Calculated properties

Compound  Space group  measured  Functional  Volume [Å³/atom]
Y2ZnGe3  P6/mmm  -  r²SCAN  20.5
NaHTe  P21/m  -  r²SCAN+rVV10  23.4
Tb4ZrAl15  R-3m  -  r²SCAN  18.8
V2Mn3Fe4AlSi2  P-3m1  -  r²SCAN  11.0
BaZn2N2  I41/amd  -  r²SCANh  18.3
Dy6MgSc2HfS14  P2/m  -  r²SCAN+rVV10  22.7
SrMgCoH6  P4/nmm  -  r²SCAN  9.1
NaCuO2  Pnnm  NaCuO2 (C2/m): volume = 11.45 Å³/atom (diffraction)  r²SCAN  11.2
Fe4CoNi  C2/m  -  r²SCAN  11.5
Cs2CaSnF6  Fm-3m  -  HSE06+D3  19.6
BiAlTeO6  P-6c2  -  r²SCAN  12.5
Ra6Pt2TlBi  P-6  -  r²SCAN+rVV10  40.8
ilmenite ZnSnO3  -  -  r²SCAN+rVV10  11.3
SrLaNiO4  I4mm  -  r²SCANh  12.9
CrB-type VB  Cmcm  volume = 9.43 Å³/atom (diffraction)  r²SCAN  9.0
SrSb2Te8Se2  C2221  -  r²SCAN  35.9